Mg4ZrSnO8 (space group P2/m)
functional: r2SCAN
a: 5.139 Å
lattice constant b: 3.092 Å
c: 9.915 Å
lattice angle β of the conventional cell: 90.44 degrees

PdPBr (space group P2_12_12_1)
functional: PBE
a: 5.774 Å
lattice constant b: 6.728 Å
c: 6.750 Å
crystallographic density D_x: 5.505 g/cm^3
average nearest-neighbour interatomic distance: 2.330 Å
min. internuclear distance: 2.320 Å

Ge3Si (space group P3m1)
functional: r2SCAN
a: 3.950 Å
c: 19.58 Å

TaC (space group P63mc)
functional: PBE
a: 3.425 Å
c: 11.09 Å
crystallographic density D_x: 11.37 g/cm^3
average nearest-neighbour interatomic distance: 2.082 Å
min. internuclear distance: 2.073 Å
experiment: TaC (rock salt, Fm-3m): density 14800 kg/m³

Pt2SSe2Te (space group Cm)
functional: PBEsol
a: 11.84 Å
lattice constant b: 3.780 Å
c: 6.544 Å

Sr2TiMoO6 (space group I4/m), Fe-on-Ti substitution, 1-in-4 replacement
functional: PBEsol
a: 5.535 Å
c: 7.874 Å
⟨d⟩ from the doped site to its 6 NNs: 2.022 Å
atomic volume change ΔΩ/Ω_0: 0.049 %

Si2CGe (space group R3m)
functional: PBE
a: 3.452 Å
c: 35.87 Å

AlRu, (110) film, about 8 Å thick
functional: LDA
a: 2.956 Å
lattice constant b: 4.180 Å
average nearest-neighbour interatomic distance: 2.545 Å
vertical height h between the lowest and highest atoms: 6.264 Å

Hf3ZrO8 (space group Amm2), F-on-O substitution (site 2 of 6), 1-in-16 replacement
functional: PBEsol
a: 3.563 Å
lattice constant b: 7.152 Å
c: 10.28 Å
⟨d⟩ from the doped site to its 2 NNs: 2.132 Å
atomic volume change ΔΩ/Ω_0: 0.440 %

Ga4AlP5 (space group Cm), Si-on-P substitution (site 4 of 5), 1-in-15 replacement
functional: LDA
a: 6.637 Å
lattice constant b: 3.835 Å
c: 15.77 Å
⟨d⟩ from the doped site to its 4 NNs: 2.375 Å
atomic volume change ΔΩ/Ω_0: 0.706 %

Li (space group Im-3m)
functional: PBE
a: 3.439 Å
experiment: a = 3.51 Å (bcc, higher-temperature allotrope)

In2PN (space group P-4m2)
functional: PBE
a: 3.896 Å
c: 5.491 Å

chalcopyrite AGS (space group I-42d)
functional: PBE
a: 5.771 Å
c: 10.62 Å
experiment: a = 5.756, c = 10.299 Å (chalcopyrite, 301 K, X-ray powder diffraction)

InGa2AlO6 (space group Cm), Cd-on-Ga substitution (site 1 of 2), 1-in-6 replacement
functional: PBEsol
a: 12.55 Å
lattice constant b: 3.129 Å
c: 5.932 Å
⟨d⟩ from the doped site to its 4 NNs: 2.105 Å
atomic volume change ΔΩ/Ω_0: 2.622 %

NbWS2Se2 (space group P3m1), Ta-on-W substitution, 1-in-4 replacement
functional: PBE+D3(BJ)
a: 3.309 Å
c: 12.30 Å
⟨d⟩ from the doped site to its 6 NNs: 2.517 Å
atomic volume change ΔΩ/Ω_0: 1.129 %

Ba2AgSi3 (space group Fddd)
functional: PBE
a: 8.644 Å
lattice constant b: 14.98 Å
c: 19.84 Å
experiment: a = 8.613, b = 14.927, c = 19.639 Å (on the paper's own axes)

AgTaS3 (space group Cmcm), P substituting for S (4-fold site), 16.7% P
functional: PBE
a: 3.323 Å
lattice constant b: 14.58 Å
c: 7.736 Å
⟨d⟩ from the doped site to its 4 NNs: 2.522 Å
atomic volume change ΔΩ/Ω_0: -0.786 %

SnSi4C5 (space group P3m1)
functional: PBEsol
a: 3.174 Å
c: 13.06 Å

Pt2Bi3 (space group P63/mmc)
functional: PBEsol
a: 4.640 Å
c: 13.12 Å

SnSiGe2 (space group P3m1), Al-on-Sn substitution (next to 4 Ge), 1-in-8 replacement
functional: PBE
a: 4.141 Å
c: 13.73 Å
⟨d⟩ from the doped site to its 4 NNs: 2.490 Å
atomic volume change ΔΩ/Ω_0: -1.607 %

HfTiSi2O8 (space group I-4m2)
functional: PBEsol
a: 6.450 Å
c: 5.915 Å

BN (boron nitride) (space group I-4m2), Si-on-B substitution, -2% equibiaxial strain parallel to (001), Si doping level 6.25%
functional: PBE
a: 2.511 Å
c: 3.738 Å
⟨d⟩ from the doped site to its 4 NNs: 1.698 Å
atomic volume change ΔΩ/Ω_0: 2.315 %

Ta3WN4 (space group P-6m2), Mo-on-W substitution, 1-in-4 replacement
functional: PBE
a: 2.941 Å
c: 11.53 Å
⟨d⟩ from the doped site to its 6 NNs: 2.226 Å
atomic volume change ΔΩ/Ω_0: -0.053 %

ScS (scandium monosulphide), thin film exposing the (110) face, around 9 Å in thickness
functional: PBEsol
a: 3.638 Å
lattice constant b: 5.145 Å
average nearest-neighbour interatomic distance: 2.511 Å
vertical height h between the lowest and highest atoms: 7.477 Å

Ti2CN (space group Pmmn)
functional: PBEsol
a: 3.007 Å
lattice constant b: 4.249 Å
c: 6.028 Å
crystallographic density D_x: 5.250 g/cm^3
average nearest-neighbour interatomic distance: 2.115 Å
min. internuclear distance: 2.106 Å

ThCo2Si2 (space group I4/mmm), Ga substituting for Si, 1 in 10
functional: PBEsol
a: 3.997 Å
c: 9.602 Å
⟨d⟩ from the doped site to its 5 NNs: 2.417 Å
atomic volume change ΔΩ/Ω_0: 0.646 %

MoSe2 (molybdenum(IV) selenide), 2D sheet
functional: PBE
a: 3.319 Å
vertical height h between the lowest and highest atoms: 3.338 Å

HfTiGe2 (space group Amm2)
functional: PBEsol
a: 7.479 Å
lattice constant b: 3.802 Å
c: 4.774 Å
crystallographic density D_x: 9.092 g/cm^3
average nearest-neighbour interatomic distance: 2.638 Å
min. internuclear distance: 2.605 Å

IrCo (space group P6_3/mmc)
functional: PBE
remark: not the ground state
a: 2.668 Å
c: 8.390 Å
crystallographic density D_x: 16.13 g/cm^3
average nearest-neighbour interatomic distance: 2.602 Å
min. internuclear distance: 2.602 Å

delafossite PdCoO2, Sb-on-Co substitution, 1-in-7 replacement
functional: PBE
a: 2.912 Å
c: 18.14 Å
⟨d⟩ from the doped site to its 6 NNs: 2.037 Å
atomic volume change ΔΩ/Ω_0: 5.341 %

FeB-type hafnium monosilicide (space group Pnma), Nb-on-Hf substitution, 12.5% Nb doping
functional: r2SCAN
a: 6.823 Å
lattice constant b: 3.765 Å
c: 5.202 Å
⟨d⟩ from the doped site to its 7 NNs: 2.715 Å
atomic volume change ΔΩ/Ω_0: -1.296 %

Cu2GaBS4 (space group I-4)
functional: PBEsol
a: 5.094 Å
c: 9.834 Å
crystallographic density D_x: 4.372 g/cm^3
average nearest-neighbour interatomic distance: 2.064 Å
min. internuclear distance: 1.938 Å